First-principles data

| crystal | symmetry | case | method | remark | result | lab value |
|---|---|---|---|---|---|---|
| Hf1 N4 Nb2 V1 | P2/m | - | DFT-r2SCAN | - | calculated bandgap 0.00 eV | - |
| Mo1 O9 W2 | Cmmm | +1.2% biaxial strain in the (001) plane | DFT-PBE | - | calculated direct gap E<sub>g</sub>,dir 0.923 eV | - |
| BaCl2 | P-3m1 | - | DFT (LDA) | - | incompressibility 18 GPa | BaCl2 (Pnma): bulk modulus = 47.2 GPa |
| Ge1 Si1 Ti2 | P-6m2 | - | rev-vdW-DF2 | - | average Fermi velocity 3.134 10⁵ m/s | - |
| Ba2 Sb2 Zn1 | Ibam | - | DFT-PBEsol | - | calculated direct gap E<sub>g</sub>,dir 0.430 eV | - |
| Zn3 Zr1 | Pm-3m | - | PET-MAD-S 1.6 (machine-learned potential) | without LO-TO splitting | maximum zone-center phonon frequency (no LO-TO splitting) 230 cm⁻¹ | - |
| As1 Na1 | P4/mmm | - | DFT-PBEsol | without LO-TO splitting | maximum zone-center phonon frequency (no LO-TO splitting) 221 cm⁻¹ | - |
| Ag1 Li1 Mg1 Te2 | C2/m | - | DFT-PBEsol | - | average volume per atom 27.7 Å3/atom | - |
| cubic zirconium(III) nitride | - | +3% biaxial strain in the (001) plane, other dimensions held | DFT-PBEsol | without LO-TO splitting | maximum zone-center phonon frequency (no LO-TO splitting) 490 cm⁻¹ | - |
| 4H-zinc(II) sulfide | P6<sub>3</sub>mc | - | DFT-PBE | - | average volume per atom 20.3 Å3/atom | volume = 19.81 Å³/atom (4-layer polytype, diffraction) |
| Al3 As3 In1 P1 | Pm | -0.8% uniaxial strain along [001] | DFT-PBEsol | - | orientationally averaged effective hole mass (harmonic average) 0.233 m_0; energy relative to the unstrained structure 0.504 meV atom⁻¹; uniaxial tensile stress (negative in compression) -0.800 GPa | - |
| C2 Si1 Ta1 | R3m | on the lattice of TiSiC2 | DFT-PBEsol | - | Debye temperature Θ<sub>D</sub> from the average sound velocity 490.2 K | - |
| As1 Ga2 N1 | Pmn2<sub>1</sub> | - | DFT-r2SCAN | - | average volume per atom 16.3 Å3/atom | - |
| Mo3 Si5 Ti3 | Cm | - | PET-OMAD-S (machine-learned potential) | - | incompressibility 160 GPa | - |
| Hg1 Mg2 S2 Se1 | P3m1 | - | DFT (LDA) | - | single-crystal elastic constant C13 38.95 GPa; single-crystal elastic constant C33 79.66 GPa; single-crystal elastic constant C44 14.06 GPa | - |
| O6 Pb1 Sr1 Ti2 | P4/mmm | -2% biaxial strain in the (001) plane | DFT-PBEsol | - | average volume per atom 11.7 Å3/atom | - |
| Ge4 S1 Se2 Te1 | Pm | +1% biaxial strain in the (001) plane, other dimensions held | rev-vdW-DF2 | - | mean nearest-neighbour distance 2.561 angstrom; minimum first-shell coordination distance d<sub>min</sub> of Ge 2.411 angstrom; maximum distance from Ge to its first-shell neighbors 2.628 angstrom | - |
| zinc tin trioxide (ZnSnO<sub>3</sub>) | R32 | - | SevenNet-l3i5 (machine-learned potential) | - | single-crystal elastic constant C44 45.07 GPa; ν<sub>H</sub> 0.355; isotropic aggregate V<sub>P</sub> 5.777 km s⁻¹; shear sound speed (polycrystalline) 2.742 km s⁻¹; Debye temperature Θ<sub>D</sub> from the average sound velocity 402.1 K | - |
| Cd1 O8 W2 Zn1 | P2 | +1.6% uniaxial strain along [100] | DFT-r2SCAN | - | average volume per atom 11.9 Å3/atom | - |
| cesium hexachlorostannate(IV) (Cs<sub>2</sub>SnCl<sub>6</sub>) | I4/mmm | - | DFT-PBE | doubtful | orientationally averaged effective hole mass (harmonic average) 2.258 m_0 | - |
| SiGe5N8 | R-3m | - | DFT-r2SCAN | - | effective mass of electrons 0.39 m_0 | - |
| Ba1 C1 O1 Sn1 | P3m1 | at 1 GPa | DFT-PBEsol | doubtful: the gap is so narrow that the bands may be crossed or inverted | calculated direct gap E<sub>g</sub>,dir 0.614 eV | - |
| HfMoO5 | Pm | +3% uniaxial strain along [100] | DFT-PBE | - | calculated direct gap E<sub>g</sub>,dir 1.405 eV | - |
| Sn2Ge3S2Te3 | Cm | -1.6% uniaxial strain along [010] | PBE0@PBE | - | calculated direct gap E<sub>g</sub>,dir 1.392 eV | - |